Within r2SCAN+D3(BJ)-ATM, a (100)-oriented surface of Ga₂AuPt₂ (P4/mbm, #127) (11.1 Å thick film) is found to have an electron work function of 4.95 eV.

Iodine incorporated on the sulfur sublattice (site 1 of 2) in a sheet of Pt₃TeS₄Se (sublattice concentration 1/16) was studied in optB86b-vdW (remark: doubtful: it includes the strain energy of another functional's geometry), where its substitutional energy equals 0.55 eV.

Te substituting for Ti in tetragonal SrTiO3 (I4/mcm) (1 in 8) was studied in LDA (remark: doubtful: it includes the strain energy of another functional's geometry), where its substitutional energy equals 8.14 eV.

Si substituting for In (site 3 of 3) in In3Ga3P2Sb4 (Cm) (1 in 9) was studied in PET-OMAD-S (machine-learned potential), where its substitutional energy equals 0.12 eV.

A (100) film of MgRb₂HF₃ (approximately 10 Å in thickness, {100}-oriented in the parent tetragonal frame, thallium in place of the outermost rubidium) was studied in r²SCAN, where its calculated energy gap equals 2.78 eV.

Lead incorporated on the magnesium sublattice in Ru₂MgGe₂ (I4/mmm, #139) (sublattice concentration 1/5) was studied in HSE06 (remark: doubtful: it includes the strain energy of another functional's geometry), where its substitutional energy equals 1.41 eV.

A (001)-oriented surface of NiCr₄ (Fmmm, #69) (9.9 Å thick film) was studied in r²SCAN, where its electron work function equals 4.96 eV.

Within DD-PBE0, copper incorporated on the tin sublattice in CdI2-type SnSe₂ (sublattice concentration 1/9) is found to have a total spin magnetic moment of the cell of 1 Bohr magnetons and a largest atomic spin magnetic moment of 0.187 Bohr magnetons.

Al₄GaAs₂Sb₃ (Cm, #8) was studied in PBEsol, where its optical transition energy (median) equals 3.624 eV.

Within TASK, a sheet of PoSbBr (P3m1, #156) (1 monolayer) is found to have a calculated energy gap of 1.87 eV.

Neutral magnesium on the nickel site in NiY₂Mg (P4/mmm, #123) (32-atom host supercell) was studied in PBEsol, where its N(E) within ~0.4 eV of EF equals 0.794 states/eV per atom.

Within r2SCAN+D3(BJ), antimony incorporated on the sulfur sublattice (site 1 of 3) in orpiment (As₂S₃) (sublattice concentration 1/24) is found to have a lattice parameter a of 4.320 Å, a lattice parameter b of 9.611 Å, a c lattice constant of 12.28 Å, a mean distance between the dopant and its 2 nearest neighbours of 2.680 Å and a ΔV/V (per-atom volumes) of 1.321 %.

The neutral copper interstitial in ZnMg₃O₄ (Imm2, #44) (32 atoms per supercell, pure elements as reference) was studied in LDA (remark: doubtful: it includes the strain energy of another functional's geometry), where its E_form equals 4.63 eV.

The (100) surface of YSc2N3 (P21/m) (16.9 Å film) was studied in r²SCAN, where its VBM depth below vacuum equals 3.10 eV.

NiPd₃Si₄ (Pm, #6) was studied in r²SCAN, where its lattice parameter a equals 5.475 Å, its lattice parameter b equals 3.425 Å and its c lattice constant equals 6.003 Å.

A (010)-oriented surface of Al₅Cu₂Co₂Ir (C2/m, #12) (6.0 Å thick film) was studied in r²SCAN, where its N(E) within ~0.2 eV of EF equals 0.512 states/eV per atom.

Within HSEsol, neutral zinc on the cadmium site in a sheet of Zn₂CdSe₃ (36-atom host supercell) is found to have a calculated largest eigenvalue gap in the neighborhood of the Fermi level of 3.047 eV and a calculated energy separation between the highest filled and lowest empty states of 3.047 eV.

Within LDA, chlorine incorporated on the sulfur sublattice (site 1 of 2) in SnC₂N₂S₂ (P1̄, #2) (sublattice concentration 1/8) is found to have a calculated largest eigenvalue gap in the neighborhood of the Fermi level of 1.498 eV and a calculated energy separation between the highest filled and lowest empty states of 0.544 eV. Experimentally, undoped SnC2N2S2 (P-1) has an optical gap of 3.37 eV (powder, diffuse reflectance).

Within HSE06, a (100)-oriented surface of Zr₅HfN₅ (C2/m, #12) (9.6 Å thick film) is found to have a calculated energy gap of 0.00 eV.

The neutral boron interstitial in Ga₇Cu₂Y₃ (R3̄m, #166) (48 atoms per supercell, pure elements as reference) was studied in PET-OMAD-S (machine-learned potential), where its E_form equals 1.83 eV.

A (110)-oriented surface of VB (I4₁/amd, #141) (5.3 Å thick film) was studied in r²SCAN, where its avg. NN distance rNN equals 1.987 Å, its distance between the top and bottom atomic planes of the slab equals 4.146 Å and its minimum atomic pair distance r_min equals 1.761 Å.

Within HSE06, vanadium incorporated on the tantalum sublattice (site 2 of 2) in TiTa₄C₅ (R3̄m, #166) (sublattice concentration 1/16) is found to have a N(E) within ~0.4 eV of EF of 0.260 states/eV per atom.

Within r2SCAN+D3(BJ), SnSSe (Pmc21) is found to have an onset of the high-absorption region (α ≥ 10/μm) of 2.276 eV, a R at 589 nm of 30.49 %, a refractive index at a wavelength of 589 nm of 3.437, an Im(ñ) at 589 nm of 0.305, a refractive index at a wavelength of 193 nm of 2.211 and an Im(ñ) at 193 nm of 2.511.

TiZrHfSe₆ (Cm, #8) was studied in r2SCAN+D3(BJ), where its average distance from Se to its 3 nearest neighbors equals 2.635 Å.